Within PBEsol, a (100)-oriented film of SrScHfPt2 (t ≈ 9 Å, outermost Pt atoms replaced with Ni) is found to have a ⟨d_NN⟩ of 2.630 Å, a z_max − z_min of the atomic positions of 6.685 Å and a substituent–host nearest-neighbor distance in the film of 2.383 Å.

Within r2SCAN, PrAgSb2 in P4/nmm is found to have a density of states N(E) averaged over approximately E_F ± 0.2 eV of 0.695 states/eV per atom, a spin polarization ratio near the Fermi energy of 57.21 % and a largest atomic spin magnetic moment of 1.948 μB. Experimentally, it has an ordered moment of 2.95 μB (for Pr, 1.4 K, neutron powder diffraction).

Within rSCAN, a nanosheet of W2Se3Te is found to have a calculated energy gap between occupied and unoccupied states of 0.137 eV.

The (010) surface plane of CdSn5Se6 in C2/m (film thickness 18.8 Å) was studied in r2SCAN, where its VBM depth below vacuum equals 4.45 eV.